Simulation summary

Sb4SeTe5, sheet, +2% biaxial strain in its plane / DFT-PBE / average nearest-neighbor distance: 3.045 angstrom / thickness excluding van der Waals radii: 7.255 angstrom / min. Se–1NN distance: 3.078 angstrom / longest Se–neighbour distance in the first coordination sphere: 3.131 angstrom
trigonal MgO3Zn2 (space group P3m1, no. 156), 33% unlike-species pairs, P3m1 ordering / DFT-PBEsol (remark: doubtful: it includes the strain energy of another functional's geometry) / energy per atom referenced to the P63mc atomic arrangement: -0.282 meV/atom
trigonal Cr2K3NaO8 (space group P-3m1, no. 164), uniaxial strain ∥ [0001]: +3% / DFT-r2SCAN / m_e*: 5.27 m_0
rhombohedral CrO6SiSn (space group R3, no. 146) / rev-vdW-DF2 / ΔE_f: -2.0 eV atom⁻¹
orthorhombic AlGa3P2Sb2 (space group Amm2, no. 38) / GW (G0W0 from PBE) / calculated smallest valence-to-conduction band gap at the same k-point: 0.725 eV
monoclinic Al2GaN4Y (space group C2/m, no. 12), uniaxial strain ∥ [100]: -1% / DFT-PBEsol / volume per atom: 10 Å³/atom
tetragonal O8Ti3V (space group P-4m2, no. 115) / LAK / highest spin magnetic moment among all atomic sites: 1.053 μ_B
beta-yttrium pyrosilicate (space group C2/m, no. 12), uniaxial strain ∥ [001]: +3% / PET-OMat-S (machine-learned potential) / volume per atom: 13 Å³/atom; vs experiment: unstrained Y2Si2O7 (C2/m): volume 12.91 Å³/atom (100 K, diffraction)